DFT results

PBEsol on HSE06 bands+SOC predicts that rutile tin dioxide in P42/mnm (under an applied pressure of 3 GPa) has a one-third of the trace of the electron mobility tensor at 300 K of 324.4 cm²/Vs, an in-plane (basal) electron mobility at 300 K of 275.2 cm²/Vs and a μ_e,∥c (300 K) of 422.8 cm²/Vs. As measured, SnO2 (P42/mnm) has an electron mobility of 260 cm²/(V s) (single crystal, undoped). As measured, SnO2 (rutile, P42/mnm) at ambient pressure has an electron mobility of 250 cm²/(V s).
DFT (PBEsol) gives WNbMo2 in P2/m (at the lattice parameters of TaNbMo2) an electron-phonon mass enhancement parameter λ of 0.240 and an electron mean free path λ (300 K) of 19.72 nm.
r2SCAN+D4 predicts that Al2PSb in P3m1 (at 0.5 GPa) has a hole conductivity effective mass (directional harmonic mean) of 0.282 m_e.
PW91 gives bcc indium a V/N of 27.4 A^3/atom. Measurements on In (I4/mmm) find a volume of 26.14 Å³/atom (diffraction).
DFT (PBEsol) gives Zr2As2S in P-3m1 a formation energy per atom of -0.87 eV atom⁻¹.
DFT (PBEsol) gives rock-salt CaO in Fm-3m a hole conductivity effective mass (directional harmonic mean) of 0.823 m_e, a polycrystalline shear modulus in the Voigt-Reuss-Hill approximation of 80.18 GPa, a Hill-averaged Young's modulus of 195.4 GPa, an elastic constant C11 of 228.9 GPa and an elastic constant C12 of 59.28 GPa. As measured, it has a shear modulus of 81.4 GPa (rock salt, 298 K, Hill average of single-crystal constants, ultrasonic pulse), a Young's modulus of 200 GPa (ceramic), a C11 of 221.89 GPa (rock salt, 298 K, sound velocities) and a C12 of 59 GPa (NaCl type, single crystal, 298 K).
DFT (PBEsol) predicts that HfMoN in P3m1 has a compression modulus of 240 GPa.
MS2 gives c-boron arsenide (under an applied pressure of 4 GPa) a calculated energy band gap of 1.50 eV. In experiments on BAs (zincblende, F-43m) at ambient pressure, the band gap is 1.82 eV.